Simulation summary

ScAu₈Ga₂ in No. 12
functional: DFT (PBEsol)
enthalpy of formation: -0.3 eV per atom

Mo₂GaC, film with its surfaces parallel to the (10-10) planes, thickness of about 8 Å, with substitution of the outermost Ga by Sn
functional: DFT (PBEsol)
work function Φ: 4.3 eV

CaLa₂Bi₉ in No. 123, V(Bi)⁰ center (site 1 of 4), 24-atom host supercell
functional: vdW-DF3-opt1
DOS near E_F (about ±0.4 eV): 0.620 states/eV per atom

Ge3Si8C in P3m1
functional: optB88-vdW
calculated highest occupied to lowest unoccupied eigenvalue gap: 0.000 eV

Na₄CuAgCl₆ in No. 65
functional: DFT (PBEsol)
average distance d_avg from Cu to the 6 nearest atoms: 2.630 Å

BaCaSb in P4/nmm
functional: r²SCAN-L
remark: doubtful: it includes the strain energy of another functional's geometry
enthalpy of formation: -1.0 eV per atom

cubic BaSi₂, Siᵢ⁰ center, silicon-rich, 24 atoms/cell
functional: r2SCAN meta-GGA
E_form: 2.6 eV

ScZr₈, film with its surfaces parallel to the (001) planes, thickness of about 9 Å, with substitution of the outermost Sc by Lu
functional: r2SCAN meta-GGA
work function Φ: 3.8 eV

Au4Si in C2221, (001) surface, 7.8 Å film
functional: r2SCAN meta-GGA
DOS near E_F (about ±0.2 eV): 0.346 states/eV per atom

Sr4TeSeH4 in P2/m
functional: RPA@r²SCAN
Sr₂TeH₂–Sr₂SeH₂ mixing energy (I4/mmm endmembers as reference): 13.09 meV per atom

Ba₂Au₆ZnGa in No. 166
functional: r2SCAN meta-GGA
calculated band gap: 0.0 eV

Zr₂VTe₆ in No. 12
functional: r²SCAN+D3(BJ)
mean interlayer d-spacing: 6.647 Å

KLaTi₂O₆ in No. 44, Ba(La) center, substitution level 1/4
functional: WC
calculated largest energy gap near the Fermi level: 1.925 eV
calculated highest occupied to lowest unoccupied eigenvalue gap: 0.000 eV

Ga₄Al₃As₇ in No. 5, Oᵢ⁰ center, 28-atom cell, chemical potentials of the pure elements
functional: SCAN
remark: doubtful: it includes the strain energy of another functional's geometry
E_form: -1.8 eV

Pb₃Sn₂S₄Se (100) in No. 107, 8.3 Å slab
functional: HSE06 hybrid DFT
electron affinity (EA): 3.3 eV

ordered Ba₁.₅Sr₀.₅Cu₂O₃ in No. 1
functional: r2SCAN meta-GGA
enthalpy of formation: -1.9 eV per atom

BiAsTe₃ in No. 11
functional: DFT (PBEsol)
calculated lowest direct band-gap energy E_dir: 0.675 eV

U₂Cu₄As₅ in No. 139
functional: r2SCAN meta-GGA
atomic volume: 18 Å^3/atom

LaRhAl4Si2 in P4/mmm, Sn substituting for Al, 1 in 16
functional: HSEsol
DOS near E_F (about ±0.4 eV): 0.236 states/eV per atom

Ta₃O₇F (010) in No. 65, 10.7 Å slab
functional: r²SCAN+D3(BJ)
surface energy per unit area: 1.5 J/m2

Cu₂MnSiS₄ in No. 121
functional: SCAN
largest atomic spin magnetic moment: 4.371 μB
experiment: Cu2MnSiS4 (Pmn21): ordered moment 4.1 μB (for Mn, give or take 0.1, at 2 K, by neutron diffraction, on a powder)

TaW₃ (010) in No. 71, 9.0 Å slab
functional: rMS-RPBEl
DOS near E_F (about ±0.2 eV): 0.672 states/eV per atom

NaBH4 in P42/nmc, Ga substituting for B, 1 in 8
functional: DD-r²SCANH
calculated largest energy gap near the Fermi level: 8.776 eV
calculated highest occupied to lowest unoccupied eigenvalue gap: 8.776 eV

Na3B20 in Cmmm, neutral B vacancy (site 4 of 6), 46-atom cell
functional: HISS
DOS near E_F (about ±0.4 eV): 0.045 states/eV per atom

ordered W₀.₇₅Mo₀.₂₅S₀.₂₅Se₁.₇₅ in No. 6, V(W)⁰ center (site 2 of 3), 24-atom host supercell
functional: vdW-DF-cx
calculated highest occupied to lowest unoccupied eigenvalue gap: 0.000 eV

B₅PAs₂Sb₂ in No. 44
functional: PET-OMat-S (machine-learned potential)
remark: without LO-TO splitting
highest Γ-point phonon frequency: 687 cm⁻¹

Ti₃Se₄ in No. 12
functional: HSE06 hybrid DFT
DOS near E_F (about ±0.2 eV): 0.464 states/eV per atom

InSb₂S₄F in No. 12
functional: HSE06+D3(BJ)
calculated band gap: 1.9 eV

CaIn2SnTe4 in P2/m, neutral Te interstitial, 32-atom cell, from the pure elements
functional: r²SCAN+SOC
remark: doubtful: it includes the strain energy of another functional's geometry
E_form: 1.5 eV

Zn₆GeO₈ in No. 225
functional: HSE06 hybrid DFT
calculated band gap: 3.1 eV

Sr2NiCuP2 in P-6m2, (11-20) surface, 5.9 Å film
functional: HSE06 hybrid DFT
remark: doubtful
work function Φ: 3.2 eV

Mg3BN3 in P63/mmc, Ge substituting for B, 16.7% Ge
functional: r2SCAN meta-GGA
total spin magnetic moment of the cell: 1 μB
largest atomic spin magnetic moment: 0.197 μB